| formula | space group | case | method | remark | result | expt. |
|---|---|---|---|---|---|---|
| RbRhSe₂ | R3̄m, No. 166 | - | r2SCAN | - | mh* (harmonic average over directions) 1.122 m₀ | - |
| VIr₂Rh | P4/mmm, No. 123 | +1% biaxial strain in the (110) plane | LDA | - | DOS within ~0.2 eV of EF 0.556 states/eV per atom; mean Fermi speed 4.838 10⁵ m/s; strain energy per atom 6.034 meV/atom; ⟨σ∥⟩ (tension positive) 7.298 GPa | - |
| SnPb3Cl8 | Cm | - | r2SCAN | - | electron effective mass m* 0.65 m₀ | - |
| manganese(II) selenide | R3̄m, No. 166 | - | HSE06 | - | magnetic moment per atom 0.00 μB/atom | - |
| α-TiPt | - | +3% uniaxial strain along [001] | PBEsol | - | volume 15.3 A^3/atom | unstrained TiPt (Pm-3m): volume 16.26 Å³/atom (diffraction) |
| Na₂Li₂CaP₂ | R3̄m, No. 166 | on the lattice of Na2Li2SrP2 | PBEsol | - | mean nearest-neighbor separation 2.753 Å; mean bond length between the Ca site and its 14 nearest neighbours 3.137 Å | - |
| Hg₃SeTe₂ | I4̄m2, No. 119 | -1.5% uniaxial strain along [100] | PET-OMAD-S (machine-learned potential) | - | strain energy per atom 0.844 meV/atom; uniaxial stress σ (positive in tension) -0.561 GPa | - |
| ScCu₄In | F4̄3m, No. 216 | +2.4% uniaxial strain along [001] | r2SCAN | - | calculated energy gap 0.00 eV | - |
| alpha-NaFeO2-type SrHfN2 | R-3m | - | HSE06 | - | calculated energy gap 1.16 eV | - |
| SnMoS₄ | Cm, No. 8 | - | r2SCAN+rVV10 | - | volume 20.5 A^3/atom | - |
| MgZrTeO₆ | P312, No. 149 | +3% biaxial strain in the (11-20) plane | PBEsol | - | minimum optical phonon frequency ω_min at the Γ point (imaginary modes negative) 58.29 1/cm | - |
| Zr₂TiAu | P4/mmm, No. 123 | - | HSE06 | - | elastic Debye temperature θD 307.4 K | - |
| RuIr5 | Cmmm | +3% biaxial strain in the (001) plane | PBEsol | without LO-TO splitting | highest-frequency Γ mode without LO–TO splitting 197 1/cm | - |
| RbCO3 | R-3c | on the lattice of CsCO3 | HISS | doubtful: the average over energy may be far from the value at the Fermi level itself, and can even change the other way | DOS within ~0.2 eV of EF 1.114 states/eV per atom | - |
| Ca2YAuO6 | Fm-3m | - | HSE06 | doubtful: it includes the strain energy of another functional's geometry | formation energy -1.95 eV/atom | - |
| PtAu | P3̄m1, No. 164 | - | PBEsol | - | room-temperature resistivity 11.4 μΩ cm | Au0.5Pt0.5 (alloy): resistivity 43.5 μΩ cm (quenched single-phase solid solution, approximate maximum near 50% Au) |
| Ba₂Hg | I4/mmm, No. 139 | - | LDA | - | DOS within ~0.2 eV of EF 0.985 states/eV per atom; mean Fermi speed 4.295 10⁵ m/s | - |
| wurtz-kesterite Ag₂ZnSiS₄ | - | - | r2SCAN | - | minimum distance from Ag to its nearest neighbors 2.514 Å; d_max from Ag to its first coordination shell 2.614 Å | - |
| SrRh₂Zn | R3̄m, No. 166 | - | HSE06 | - | volume 22.2 A^3/atom | - |
| C15 RbBi₂ | - | - | PBEsol | - | volume 36.1 A^3/atom | - |
| In₃Al₂P₃As₂ | Imm2, No. 44 | +1% biaxial strain in the (001) plane | r2SCANh | - | calculated energy gap 1.73 eV | - |
| CaPbTi₂O₆ | P4mm, No. 99 | - | PBEsol | - | calculated min. direct gap 2.797 eV | - |
| CaCuSb | P6₃/mmc, No. 194 | - | AM05 | - | minimum optical phonon frequency ω_min at the Γ point (imaginary modes negative) 24.56 1/cm | - |
| CdGa2GeAs4 | I-42m | - | LDA | - | modulus of rigidity (Hill average) 37.96 GPa; Hill-averaged Young's modulus 96.05 GPa; C11 104.3 GPa; C12 50.76 GPa; C13 51.00 GPa; C33 99.46 GPa | - |
| Ge₂SeTe | Pmm2, No. 25 | - | PET-OMat-S (machine-learned potential) | - | minimum optical phonon frequency ω_min at the Γ point (imaginary modes negative) -84.60 1/cm | - |
| NaLi2Sb | Fm-3m | - | AK13 | - | calculated min. direct gap 3.384 eV | - |
| TiPdPtIn | F4̄3m, No. 216 | - | PET-OMat-S (machine-learned potential) | - | volume 16.9 A^3/atom | - |
| ScZn2SbO6 | R3 | +2.4% uniaxial strain along [0001] | r2SCAN | - | minimum optical phonon frequency ω_min at the Γ point (imaginary modes negative) 94.60 1/cm; direction-averaged optical dielectric constant 4.234; mean long-wavelength refractive index 2.058; signed birefringence (nε − nω) -0.009 | - |
| La₆AsP₂Sb₃ | C2/m, No. 12 | - | HSE06 | - | formation energy -1.64 eV/atom | - |
| MgZn₈ | I4/mmm, No. 139 | - | r2SCAN | - | cell parameter a 8.300 Å; lattice parameter c 3.891 Å; volumetric mass density 6.782 g cm⁻³; mean nearest-neighbor separation 2.684 Å | - |
| TiPdAu2 | Pmmn | - | r2SCAN | - | room-temperature resistivity 24.1 μΩ cm | - |
| Li2CdSiSe4 | I-42m | - | PET-OMAD-S (machine-learned potential) | - | C44 15.70 GPa; Poisson's ratio (Hill) 0.322; polycrystalline P-wave velocity 3.685 km s⁻¹; transverse sound velocity vt of the polycrystalline aggregate 1.887 km s⁻¹; elastic Debye temperature θD 220.0 K | - |